First-principles data

1. Sr4Ag3AuP2Sb2 (Imm2, No. 44): PET-OMAD-S (machine-learned potential) isotropic shear modulus μ (Hill approximation) 32.80 GPa, Young's modulus (Voigt–Reuss–Hill average) 81.81 GPa, max. Γ phonon freq. (computed cell) 245.3 1/cm, excess enthalpy over a mechanical mixture of P-6m2 Sr2Ag2PSb and P-6m2 Sr2Au2PSb 2.199 meV atom⁻¹, isotropic Poisson ratio (VRH) 0.247, longitudinal wave speed c_L in a polycrystal 3.879 km/s
2. HfZrGe2O8 (Cm, No. 8), at 20 GPa: vdW-DF3-opt1 calculated smallest valence-to-conduction band gap at the same k-point 4.335 eV
3. beta-BaHfP2O8: rMGGAC (remark: doubtful) directional harmonic mean hole mass ⟨1/m_h*⟩⁻¹ 2.812 m0
4. Cd2Zn2SeTe3 (P-4m2): PBEsol volume 29.4 Å³/atom
5. CdMgSSe (R3m), +0.75% biaxial strain in the (0001) plane: PET-OMat-S+D3(BJ) (machine-learned potential) volume 25.6 Å³/atom
6. La2LuSnN (P4/mmm, No. 123): TM (remark: doubtful: the cell isn't fully relaxed) calculated VBM–CBM gap 0.00 eV
7. La6AsP3Se2 (C2, No. 5), +1.6% biaxial strain in the (100) plane: r2SCAN+SOC volume 28.8 Å³/atom
8. SrReF6 (R-3, No. 148): optB88-vdW (remark: doubtful: it includes the strain energy of another functional's geometry) ΔH_f -2.88 eV per atom
9. RbPSe3 (Immm): HSE06 ΔH_f -0.60 eV per atom
10. Li2HgBr4 (I-42m, No. 121): HSE06+BSE binding energy of the lowest zero-momentum exciton 0.830 eV, photon energy of the first optically allowed exciton resonance 2.654 eV, refractive index at 589 nm including excitonic effects 2.211
11. Ti2InAl (P4/mmm, No. 123): WC volume 17.3 Å³/atom
12. NiCu3Ga2 (P-3m1, No. 164): PET-OMat-S (machine-learned potential) ΔH_f 0.03 eV per atom
13. Rb4KH5 (R-3m): PET-OMAD-S (machine-learned potential) lowest zone-centre optic mode frequency (negative when imaginary) 32.20 1/cm
14. epsilon-InSe (P-6m2), -1.2% biaxial strain in the (0001) plane: r2SCAN+D3(BJ) (remark: without LO-TO splitting) highest Γ-point phonon frequency 234 1/cm; vs experiment: unstrained InSe (P-6m2): highest zone-centre phonon 226 cm⁻¹ (Raman scattering)
15. Ba3Sn2O7 (Cmmm, No. 65), +2% biaxial strain in the (001) plane: r2SCAN static relative permittivity 23.6
16. HfZrZn2 (Fm-3m, No. 225): r2SCAN EPC constant λ 0.102, electronic mean free path at T = 300 K 18.75 nm